At the MACE-MPA-0 (machine-learned potential) level, ordered CdS0.4Se0.2Te0.4 (R3m, rhombohedral) shows a volume per atom of 31 Å3/atom. According to DFT-PBE, NiPtV2Si4 (Pm, monoclinic) has a volume per atom of 14 Å3/atom. At the revTPSS level, HfSn2SiO8 (Cmmm) shows a volume per atom of 11 Å3/atom. At the PET-OMAD-S (machine-learned potential) level, Bi2Mg2Ca (P-3m1, trigonal) ((0001) in-plane biaxial strain of +1%) shows a volume per atom of 30 Å3/atom. In the lab, unstrained Bi2Mg2Ca (P-3m1) shows a volume of 29.57 Å³/atom (173 K, diffraction).